{"formula": "TiAl₂MgO₆", "sg": "R3", "xc": "HSE06", "length of lattice vector a [Å]": 4.909, "lattice parameter c [Å]": 13.25, "mass density [g/cm³]": 4.001, "nearest-neighbor distance averaged over all atoms [Å]": 1.884, "minimum distance from Ti to its nearest neighbors [Å]": 1.895, "longest Ti bond length in the first coordination shell [Å]": 2.028}
{"formula": "HgCa₂O₃", "sg": "R-3m", "xc": "MACE-MPA-0 (machine-learned potential)", "polycrystalline shear modulus in the Voigt-Reuss-Hill approximation [GPa]": 23.30, "Hill Young's modulus E_H [GPa]": 63.77, "C11 [GPa]": 120.8, "C12 [GPa]": 43.96, "C13 [GPa]": 48.37, "C33 [GPa]": 237.0}
{"formula": "copper scandium oxide", "sg": "C2/m", "xc": "PBEsol", "bulk elastic modulus [GPa]": 149}
{"formula": "BiMn₃I₃", "sg": "Pm", "case": "lattice parameters set to Zn₃BiI₃ values", "xc": "LDA", "calculated energy gap [eV]": 0.00}
{"formula": "Sr₇BaSi₁₆", "sg": "Pm", "xc": "PBEsol", "electron band mass [m_e]": 0.32}
{"formula": "Pd₄InCa₃", "sg": "Im-3m", "xc": "PET-OMAD-S (machine-learned potential)", "E_f [eV atom⁻¹]": -0.63}
{"formula": "Ag₅BrI₄", "sg": "I4/mmm", "xc": "PET-MAD-S 1.6 (machine-learned potential)", "bulk elastic modulus [GPa]": 36}
{"formula": "InCu₂Mg₃", "sg": "P4/mmm", "case": "lattice parameters set to Mg₃Pd₂In values", "xc": "rVV10", "N(E) within ~0.2 eV of E_F [states/eV per atom]": 0.324}
{"formula": "wurtzite-kesterite copper zinc silicon sulfide", "case": "uniaxial [100] strain of -1%", "xc": "r2SCAN", "length of lattice vector a [Å]": 6.051, "length of lattice vector b [Å]": 6.385, "lattice parameter c [Å]": 9.549, "mass density [g/cm³]": 4.057, "nearest-neighbor distance averaged over all atoms [Å]": 2.197, "minimum distance from Zn to its nearest neighbors [Å]": 2.314, "measured": "Cu2ZnSiS4 (Pc): a = 6.134 Å (synchrotron powder X-ray diffraction, on the paper's own axes); unstrained Cu2ZnSiS4 (orthorhombic, Pmn21): density = 3.964 g/cm³ (calculated from X-ray cell)"}
{"formula": "Sn₂CdMgAs₄", "sg": "I-4", "xc": "PBEsol", "remark": "doubtful: the gap is so narrow that the bands may be crossed or inverted", "calculated direct gap E_g,dir [eV]": 0.049}
{"formula": "Cs2LiAlF6", "sg": "P-3m1", "xc": "r2SCAN", "mass density [g/cm³]": 4.162, "nearest-neighbor distance averaged over all atoms [Å]": 2.095, "length of lattice vector a [Å]": 6.194, "lattice parameter c [Å]": 4.968, "average Al-site bond length (6 nearest neighbors) [Å]": 1.814}
{"formula": "HgPb₃S₃Te", "sg": "Pmm2", "xc": "HSE06", "calculated energy gap [eV]": 0.34}